DFT results

[r²SCAN+SOC] trigonal HfTiInN (space group No. 164) (remark: doubtful: it includes the strain energy of another functional's geometry): formation energy = -1.16 eV/atom
[r²SCAN+D3(BJ)-ATM] monoclinic Fr₂Tl₃I₅ (space group No. 12), (010) face, t_film = 5.1 Å: ionization potential = 5.28 eV
[HSE] Pd4Au (space group Immm), (001) surface, 6.9 Å film: computed band gap = 0.00 eV
[HISS] tetragonal Fe₃Co₂Ni (space group No. 99), (110) face, t_film = 5.2 Å: magnetic moment = 2.41 μB/atom
[r²SCAN+rVV10] orthorhombic CaFeGaO₄ (space group No. 63), neutral oxygen monovacancy (4-fold site), cell size N_atoms = 28 (remark: doubtful: the moment doesn't fit the electron count, so bands are partly filled on this k-mesh): computed widest gap near the Fermi level = 0.891 eV, computed gap between filled and empty levels = 0.000 eV
[r²SCAN] monoclinic TaPt₅ (space group No. 12), (110) face, t_film = 14.1 Å: mean distance to the nearest neighbour = 2.694 Å, distance between the film's outermost nuclei = 12.81 Å, shortest distance between two atoms = 2.584 Å
[r²SCAN] tetragonal CaFeNiSi₂ (space group No. 119), (100) face, t_film = 9.7 Å (remark: doubtful): mean distance to the nearest neighbour = 2.413 Å, distance between the film's outermost nuclei = 8.137 Å, shortest distance between two atoms = 2.225 Å
[DFT-LDA] orthorhombic Ta₂Ge (space group No. 62), (100) face, t_film = 10.2 Å: computed band gap = 0.00 eV [experimental value: bulk Ta2Ge (phase not stated): band gap = 0 eV (a metal, no gap)]
[r²SCAN+D3(BJ)] monoclinic ordered In₀.₆₂₅Ga₀.₃₇₅Te₀.₅Se₀.₅ (space group No. 8), 2D sheet, number of layers: 1: cleavage energy = 0.30 J/m2
[r²SCAN+rVV10] tetragonal Ni₃Sn (space group No. 139): volume = 12.4 Å³/atom [experimental value: Ni3Sn (Fm-3m): volume = 13.37 Å³/atom (diffraction)]
[HSE] tetragonal Ba₅Bi₂OSe (space group No. 123), selenium-site antimony, 1 out of 4: computed widest gap near the Fermi level = 1.190 eV, computed gap between filled and empty levels = 0.000 eV
[BLYP] rhombohedral RuNi₂Cu (space group No. 160) (remark: doubtful): magnetic moment = 0.18 μB/atom
[r²SCAN] MAX-phase Ta₂GaC, tantalum-site chromium, 1 out of 16: lattice constant a = 3.105 Å, lattice constant c = 13.42 Å, mean distance from the doped site to its 3 nearest neighbours = 2.045 Å, change in volume per atom = -1.160 %
[optB88-vdW] orthorhombic YSnSe₂O (space group No. 67), yttrium-site lutetium, 1 out of 6 (remark: doubtful: it includes the strain energy of another functional's geometry): substitution energy = 0.44 eV
[DFT-LDA] triclinic ZnIn₃AsTe₄ (space group No. 1): computed widest gap near the Fermi level = 0.534 eV, computed gap between filled and empty levels = 0.534 eV
[GGA-PBEsol] ZnMoO4 (space group P2/c), Hg substituting for Zn, 1 in 4: substitution energy = 2.80 eV